| Compound | Space group | Case | Theory | Remark | Result | observed |
|---|---|---|---|---|---|---|
| tetragonal Ca3AsBrCl2 | P4/mmm | - | PET-OMAD-S (machine-learned potential) | - | C44 19.07 GPa; Poisson's ratio (Voigt–Reuss–Hill average) 0.231; longitudinal wave speed cL in a polycrystal 4.917 km/s; transverse elastic wave velocity in the polycrystal 2.909 km/s; Debye temperature from elastic wave velocities 319.4 K | - |
| TaAu | P21/m | on the lattice of VAu | r²SCAN | - | lowest optical phonon frequency at Γ (imaginary shown as negative) 69.31 cm⁻¹ | - |
| orthorhombic Ga2AlPSb2 | Imm2 | - | HSE06 | - | E_form -0.34 eV atom⁻¹ | - |
| hexagonal Zr2MoB6 | P6/mmm | - | PBEsol+DMFT | - | largest persistent d-electron local moment in the paramagnet 0.313 Bohr magnetons; highest instantaneous on-site magnetic moment of the d electrons 1.741 Bohr magnetons; QP mass enhancement 1.223 | - |
| orthorhombic Zr3TiPb2O4 | Amm2 | - | MACE-MPA-0 (machine-learned potential) | - | bulk modulus 93 GPa | - |
| orthorhombic NbTaV | Imma | - | vdW-DF3-opt2 | - | E_form 0.07 eV atom⁻¹ | - |
| tetragonal Ti2Pt2Au2InAl | P-4m2 | - | r²SCAN | - | lowest optical phonon frequency at Γ (imaginary shown as negative) 31.18 cm⁻¹ | - |
| orthorhombic MgNiTh2N4 | Pmm2 | [001], [100] shear strain component = +3% | r²SCAN+SOC | - | density of states within about 0.2 eV of the Fermi energy 0.193 states/eV per atom; strain energy 0.853 meV per atom; shear stress σs 0.606 GPa | - |
| monoclinic CaNb2O6 | C2/m | - | PET-MAD-S 1.6 (machine-learned potential) | - | bulk modulus 97 GPa | - |
| monoclinic Hf3TiO8 | C2/m | biaxially strained by -0.8% in the (001) plane | HSE06 | - | computed band gap 4.24 eV | - |
| hexagonal LuAgO2 | P6_3/mmc | - | r²SCAN | without LO-TO splitting | top zone-centre optical mode 661 cm⁻¹ | - |
| monoclinic NaCP | Cc | - | LDA | - | mean atomic volume 19.6 Å^3/atom | - |
| tetragonal Ir3ZnGa2 | P4/mmm | - | PBEsol | - | lowest optical phonon frequency at Γ (imaginary shown as negative) 64.09 cm⁻¹; phonon-induced electrical resistivity parallel to the basal plane at 300 K 3.804 μΩ·cm; c-axis resistivity due to electron-phonon scattering at 300 K 4.543 μΩ·cm; λe-ph 0.130; electron mean free path at 300 K 38.27 nm | - |
| orthorhombic GeSe | - | uniaxial strain ε = -0.5% along [010] | r²SCAN+rVV10 | - | computed band gap 0.99 eV | unstrained GeSe (Pnma): band gap = 1.2 eV (optical) |
| Sr2CuInO3Se | P4/nmm | on the lattice of Sr2CuInO3S | HSE06 | - | computed lowest direct bandgap 1.928 eV | unstrained Sr2CuInO3Se (P4/nmm): band gap = 1.88 eV (powder, diffuse reflectance) |
| tetragonal ScV3Ru4 | P4/mmm | - | HSE06 | doubtful: the cells may be in different spin or electronic states, so their differences needn't come from the stated change | E_form -0.47 eV atom⁻¹ | - |
| InGa3As2Sb2 | R3m | on the lattice of InAl3As2Sb2 | PBEsol | - | density of states within about 0.2 eV of the Fermi energy 0.035 states/eV per atom | - |
| hexagonal BiTeF | P6_3mc | biaxially strained by +1% in the (0001) plane | HSE06 | - | mean atomic volume 28.8 Å^3/atom | - |
| rhombohedral CoPdGe4 | R-3m | (0001) in-plane biaxial strain of -3%, no out-of-plane cell relaxation | MGGAC | - | density of states within about 0.2 eV of the Fermi energy 0.265 states/eV per atom | - |
| orthorhombic IrRuPt2O8 | Immm | - | HSE06 | doubtful: the cells may be in different spin or electronic states, so their differences needn't come from the stated change | magnetic moment per atom 0.08 μ_B/atom | - |
| orthorhombic P2O3 | Fdd2 | - | PBEsol | - | calculated density 2.025 g/cm3; mean nearest-neighbour (NN) spacing 1.646 Å; unit cell dimension b 16.59 Å; average P-site bond length (3 nearest neighbors) 1.650 Å | P2O3 (P21/m): density = 2.135 g/cm³ (294 K, dilatometry) |
| rhombohedral Y2Se3 | R-3m | - | HSE06+D3 | - | mean atomic volume 28.7 Å^3/atom | - |
| HfPt4Se9Te | P3m1 | +2.4% biaxial strain in the (0001) plane | GFN1-xTB (tight binding) | doubtful: it relaxed to a cell whose proportions differ from the given one's by over 8% | density of states within about 0.4 eV of the Fermi energy 0.611 states/eV per atom; strain energy 6.155 meV per atom; half-trace of the in-plane stress tensor (compression negative) 2.110 GPa | - |
| monoclinic Na2In2TeSe3 | C2 | - | HSE06 | without LO-TO splitting | top zone-centre optical mode 210 cm⁻¹ | - |